First-principles data

Experiment gives unstrained InTe (I4/mcm) a density of 6.29 g/cm³ (298 K).
Task: estimate the PBE+D3(BJ) result for InTe (P6$_{3}$/mmc) (uniaxial strain ∥ [11$\bar{2}$0]: +1.5%).
Answer: unit-cell edge length a 4.318 Å, lattice constant c 17.52 Å, mass density 5.640 g cm⁻³, ⟨d$_{NN}$⟩ 2.825 Å, shortest Te nearest-neighbour distance 2.860 Å and longest Te–neighbour distance in the first coordination sphere 2.867 Å

Task: estimate the r2SCAN+D3(BJ)-ATM result for Ga$_{3}$AlO$_{6}$ (Cm) (remark: doubtful: it includes the strain energy of another functional's geometry).
Answer: formation energy from the elements -2.42 eV per atom

Task: estimate the DFT (PBE) result for La3Si2N3O4 (Immm) (+1.5% biaxial strain in the (001) plane).
Answer: computed minimum direct energy gap 1.624 eV

Q: What does PET-OMat-S (machine-learned potential) give for InAuPdSn (F-43m)?
A: The wavenumber of the lowest-lying optical phonon at the Brillouin zone centre (negative if imaginary) is 25.98 cm⁻¹.

As measured, unstrained CuBr (F-43m) has a volume of 23.09 Å³/atom (diffraction).
Task: estimate the DFT (r2SCAN) result for zinc-blende CuBr ((001) biaxial strain, ε = +3%).
Answer: average volume per atom 23.1 Å³ per atom

Task: estimate the DFT (PBE) result for InGa$_{2}$Al$_{3}$Sb$_{6}$ (P31m) (uniaxial strain ∥ [0001]: -1.2%).
Answer: average strain perpendicular to the loading direction 0.225 %

Task: estimate the WC result for HfTaNbN$_{3}$ (P2$_{1}$/m).
Answer: density of electronic states g(E) within roughly 0.4 eV on either side of the Fermi level 0.294 states/eV per atom

Q: What does revTPSS give for TiTaNbC$_{3}$ (P$\bar{3}$m1) (P$\bar{3}$m1 configuration, 33% heteroatomic pairs)?
A: The density of electronic states g(E) within roughly 0.4 eV on either side of the Fermi level is 0.309 states/eV per atom.

Q: What does DFT (PBE) give for ZnGeN$_{2}$ (R3m) (uniaxial strain ∥ [0001]: +2%)?
A: The energy relative to the unstrained structure is 3.437 meV per atom and the tension-positive uniaxial stress is 5.031 GPa.

Q: What does SCAN give for Pb$_{2}$HfTiO$_{6}$ (P4mm)?
A: The reciprocal of the direction-averaged inverse hole effective mass is 0.540 m_e.

Q: What does DFT (PBE) give for Al$_{4}$B$_{3}$P$_{7}$ (Cm)?
A: The unit-cell edge length a is 15.92 Å, the unit cell dimension b is 3.553 Å, the lattice constant c is 8.857 Å, the mass density is 2.563 g cm⁻³, the ⟨d$_{NN}$⟩ is 2.115 Å and the conventional unit-cell parameter β is 112.5 degrees.

Task: estimate the DFT (PBE) result for HfMn4P2 (Pmn21).
Answer: highest spin moment of any atom 1.000 Bohr magnetons

Q: What does DFT (PBEsol) give for TaAg (Cmmm)?
A: The formation energy from the elements is 0.32 eV per atom.

Q: What does PBE+D3(BJ) give for Al2AsSb (R3m) (+3% shear strain between [1-100] and [0001]) (remark: without LO-TO splitting)?
A: The highest-frequency Γ mode without LO–TO splitting is 362 cm⁻¹.

Task: estimate the PET-MAD-S 1.6 (machine-learned potential) result for BaHfSiCl (R3m).
Answer: formation energy from the elements -0.88 eV per atom

Task: estimate the DFT (r2SCAN) result for MgAuGa (P$\bar{6}$2m) ((11$\bar{2}$0) biaxial strain, ε = -2%).
Answer: strain along the (11$\bar{2}$0) plane normal 1.973 %

Q: What does revPBE give for TiPdSi$_{2}$ (P2$_{1}$/m) ((100) biaxial strain, ε$_{∥}$ = +1.6%, ε$_{⊥}$ = 0)?
A: The density of electronic states g(E) within roughly 0.2 eV on either side of the Fermi level is 0.354 states/eV per atom.

In the lab, Ni2B (I4/mcm) shows a volume of 8.82 Å³/atom (diffraction).
Q: What does PET-OMAD-S (machine-learned potential) give for Ni$_{2}$B (I4/mcm)?
A: The average volume per atom is 8.5 Å³ per atom.

Q: What does DFT (PBE) give for CuMnO$_{2}$ (P$\bar{1}$) (at 1.5 GPa) (remark: doubtful)?
A: The reciprocal of the direction-averaged inverse hole effective mass is 3.304 m_e.

Q: What does DFT (PBEsol) give for InGa$_{3}$Al$_{2}$P$_{6}$ (P$\bar{4}$m2)?
A: The formation energy from the elements is -0.41 eV per atom.

Task: estimate the Stillinger-Weber (force field) result for Cd4ZnTe5 (R3m).
Answer: Hill-averaged shear modulus G$_{H}$ 19.96 GPa, aggregate Young's modulus Y (VRH) 52.18 GPa, elastic modulus C$_{11}$ 76.47 GPa, elastic modulus C$_{12}$ 32.62 GPa, elastic modulus C$_{13}$ 28.61 GPa and elastic modulus C$_{33}$ 73.62 GPa

Task: estimate the rev-vdW-DF2 result for NbMoSe$_{4}$ (P$\bar{6}$m2) ((0001) biaxial strain, ε = -1.2%).
Answer: strain along the (0001) plane normal 0.444 %

Task: estimate the SevenNet-0 (machine-learned potential) result for IrRu (R$\bar{3}$m).
Answer: average volume per atom 14.3 Å³ per atom

Task: estimate the DFT (r2SCAN) result for FeAlO3 (R32) (at 2 GPa).
Answer: highest spin moment of any atom 3.779 Bohr magnetons